First-principles data

crystal, symmetry, system, method, remark, highest-frequency Γ mode without LO–TO splitting [cm⁻¹], experiment
Pt3 Te2, -, "isolated sheet, both in-plane lattice constants changed by -1%", DFT-PBE, without LO-TO splitting, 188, -
1T-RhTe2, P-3m1, +2.4% biaxial strain in the (0001) plane, DFT-PBE, without LO-TO splitting, 177, -
rhombohedral perovskite LaGaO3, -, -1.2% (0001) biaxial strain, DFT-PBE, without LO-TO splitting, 684, -
Br6 Cs1 Na1 Pb2, P4/mmm, -, PET-OMat-S+D3(BJ) (machine-learned potential), without LO-TO splitting, 152, -
Mo1 Ti1, Cmmm, "uniaxially strained by -2.4% along [010], zero transverse strain", SevenNet-l3i5 (machine-learned potential), without LO-TO splitting, 234, -
Mo1 Pt1 Si1, F-43m, -, DFT (LDA), without LO-TO splitting, 263, -
Al1 Ga1 Sb2, R3m, -, PET-MAD-S 1.6 (machine-learned potential), without LO-TO splitting, 318, -
Cd1 O2 Pb1, Pmma, -, vdW-DF-cx, doubtful: it relaxed to a cell whose proportions differ from the given one's by over 8%; without LO-TO splitting, 252, -
Ag3 Ga1, Pm-3m, -, DFT (LDA), without LO-TO splitting, 179, -
Al2 N4 Sc1 Y1, P4/mmm, -, PET-OMat-S (machine-learned potential), without LO-TO splitting, 736, -
cubic ReO3, -, -, DFT-PBE, without LO-TO splitting, 688, -
As1 Nb1, I41md, +1.2% (001) biaxial strain, DFT-PBEsol, without LO-TO splitting, 264, "As1 Nb1 (I41md): highest zone-centre phonon = 268 cm⁻¹ (at room temperature, by Raman spectroscopy, on a single crystal)"
Ga3 Lu1, Pm-3m, -, PET-OMat-S (machine-learned potential), without LO-TO splitting, 169, -
orthorhombic tridymite (SiO2), C2221, -2% (001) biaxial strain, DFT-PBE, without LO-TO splitting, 1217, unstrained SiO2 (P42/mnm): highest zone-centre phonon = 966.2 cm⁻¹ (Raman)
Mo1 N3 Ti1 V1, Imm2, -, PET-OMat-S (machine-learned potential), without LO-TO splitting, 603, -
B2 In2 P3 Sb1, Amm2, -, PET-OMat-S (machine-learned potential), doubtful: it relaxed to a cell whose proportions differ from the given one's by over 8%; without LO-TO splitting, 659, -
Ga2 Se1 Te1, P-6m2, -, PBEsol+D3, without LO-TO splitting, 305, -
CuPt-ordered InGaSb2, R3m, under an applied pressure of 4 GPa, DFT-PBEsol, without LO-TO splitting, 226, -
Nb4VCr2N7, C2/m, -, MACE-MPA-0 (machine-learned potential), without LO-TO splitting, 513, -
O1 Pb3 Sn1, Pm-3m, -, DFT-PBEsol, without LO-TO splitting, 93, -
Al1 Nb1 O6 Sr2, P4/mmm, -, DFT-PBEsol, without LO-TO splitting, 757, -
Ruddlesden-Popper Sr2ZrO4, -, -, PET-OMAD-S (machine-learned potential), without LO-TO splitting, 588, -
Al2 B2 N3 Sb1, P-6m2, -, rVV10, without LO-TO splitting, 663, -
tetragonal BiOCl, -, +4.5% [110] uniaxial strain, revPBE+D3(BJ), without LO-TO splitting, 477, -